DFT results

DFT (PBEsol) gives Ag9InSn2 in P-6m2 (-1.2% (11-20) biaxial strain) a density of states within about 0.4 eV of the Fermi level of 0.316 states/eV per atom.

DFT (PBEsol) gives AgCuGa2O4 in P-6m2 (remark: doubtful) a hole mass (harmonic mean over directions) of 4.792 m_e.

GW (G0W0 from PBE) gives ordered Mg0.5Zn0.5O in P4/mmm (+1.5% (001) biaxial strain) a computed smallest direct gap of 4.271 eV. Experimentally, Mg0.5Zn0.5O (alloy, P63mc) has a band gap of 4.5 eV (film).

rVV10 gives CaSnO2 in P4mm (remark: without LO-TO splitting) a highest zone-center phonon of 448 cm-1.

HSE03 predicts that HfGeO4 (hafnium germanate) in Cmmm has a computed smallest direct gap of 2.906 eV.

PBE+D3 gives ZnSnCSe in I212121 a bulk modulus of 78 GPa.

DFT (PBE) predicts that Ge (germanium) has a shear modulus (Hill average) of 44.01 GPa, a Young's modulus (Hill average) of 105.8 GPa, an elastic constant C11 of 103.3 GPa, an elastic constant C12 of 37.06 GPa, an elastic constant C44 of 53.25 GPa and a Poisson's ratio (Hill average) of 0.202. As measured, it has a shear modulus of 54.8 GPa, a Young's modulus of 130.3 GPa (cubic, 298 K), a C11 of 128.5 GPa (single crystal, 298 K, adiabatic), a C12 of 47.9 GPa (diamond, single crystal), a C44 of 67.1 GPa (diamond structure) and a Poisson's ratio of 0.28.

PET-MAD-S 1.6 (machine-learned potential) predicts that PdCoAl4 in R-3m (P = 10 GPa) has a volume of 14.9 Å³/atom.